At the LAK level, AgTi₆Sb₂ (P6̄2m) shows an enthalpy of formation of -0.2 eV per atom.

At the HSE03 level, Nb₅Ti (Cmmm) (P = 10 GPa) shows an atomic volume of 17 Å3/atom.

According to rVV10, Zr₂TaS₅Se (P3m1) has a theoretical density of 4.990 g/cm^3, an average nearest-neighbor distance ⟨dNN⟩ of 2.584 Å, an a-axis lattice constant of 3.534 Å, a lattice parameter c of 18.54 Å and an average distance from the Zr site to its 6 nearest neighbors of 2.617 Å.

According to r2SCAN0, InLuS₂ (R3m) (in the LuInSe₂ lattice) has a calculated electronic band gap of 2.6 eV.

According to DFT (PBEsol), Co₃CdGe₂ (P6/mmm) (remark: doubtful) has a degree of spin polarisation around EF of -51.12 %.

At the DFT (r2SCAN) level, Mg2Zn2STe3 (Pmm2) (+1% uniaxial strain along [100]) shows an atomic volume of 28 Å3/atom.

According to HSE03, SnAu₂S₂Se (Cmc2₁) has a calculated electronic band gap of 2.0 eV.

At the MACE-MPA-0 (machine-learned potential) level, Cu₆Pt₅Co (P6̄2m) shows an atomic volume of 14 Å3/atom.

At the SOGGA level, VW₂B₄ (Immm) shows a density of states N(E) averaged over approximately EF ± 0.2 eV of 0.381 states/eV per atom.

When CuO (monoclinic tenorite, C2/c) is measured, the highest zone-centre phonon is 633.5 cm⁻¹ (powder, in situ Raman). At the DFT (LDA) level, zinc-blende copper(II) oxide (remark: without LO-TO splitting) shows an ω_max(Γ) of 384 1/cm.

At the DFT (PBEsol) level, Nb₃TiZr₄Ge₄ (I4̄2m) shows an atomic volume of 18 Å3/atom.

According to DFT (PBEsol), ZnPt₂Mg (P4/mmm) has an atomic volume of 15 Å3/atom.

At the DFT (PBEsol) level, Mg₂SrBaSiGe (Imm2) shows a longitudinal wave velocity of the polycrystalline aggregate of 4.455 km s⁻¹, a polycrystalline shear wave velocity of 2.680 km s⁻¹ and a Debye temperature (elastic) of 295.8 K.

At the hybrid DFT (HSE06) level, Zr₂ScN₃ (P3̄m1) (in the YZr₂N₃ lattice) shows a calculated electronic band gap of 0.0 eV.

At the DFT (LDA) level, Ca₂SiGeO₆ (Fm3̄m) (in the Sr₂SiGeO₆ lattice) (remark: doubtful) shows an average high-frequency dielectric constant of 4.205 and an orientationally averaged refractive index in the long-wavelength limit of 2.051.

At the WC level, Au₂RbSbSe₄ (I222) (P = 1.5 GPa) (remark: doubtful: it relaxed to a cell whose proportions differ from the given one's by over 8%) shows an atomic volume of 28 Å3/atom.